First-principles data

formula & symmetry & theory & heat of formation [eV/atom] & experimental value \\
\hline
NdIr2 & Fd-3m & rev-vdW-DF2 & -0.72 & formation enthalpy -203 kJ/mol (give or take 0.016, by direct synthesis calorimetry) \\
Rb$_{2}$CuVS$_{4}$ & Fddd & rev-vdW-DF2 & -1.10 & - \\
CsSmCdSe$_{3}$ & Cmcm & vdW-DF2 & -1.42 & - \\
β-UO$_{3}$ & - & HSE06, corrected for spin-orbit coupling & -3.25 & formation enthalpy -3.161 eV/atom (β) \\
sellaite (MgF$_{2}$) & - & SCAN & -3.88 & formation enthalpy -263.8 kcal/mol (298 K) \\
PbB$_{4}$O$_{7}$ & Pmn2$_{1}$ & GGA-PBE & -2.22 & formation enthalpy -2858 kJ/mol (298 K) \\
C15 ZrCo$_{2}$ & - & PET-OMATPES (a learned potential that was trained on r2SCAN), at its own relaxed structure and not DFT's & -0.23 & formation enthalpy -107 kJ/mol (298 K, direct synthesis calorimetry) \\
NaYbS2 & R-3m & GGA-PBE & -1.57 & - \\
BeAl2O4 & Pnma & BLYP & -3.13 & formation enthalpy -2301 kJ/mol, or -3.407 eV/atom (298 K, Kubaschewski's thermochemical tables) \\
X2-Y2SiO5 & C2/c & PBE0 & -3.53 & formation enthalpy -2868 kJ/mol, or -3.716 eV/atom (high-temperature drop solution calorimetry) \\
K3SmGa3B12S12I & P6322 & r2SCANh & -0.96 & - \\
AuSe & C2/m & GGA-PBEsol & -0.06 & formation enthalpy -7.9 kJ/mol (monoclinic, 298 K) \\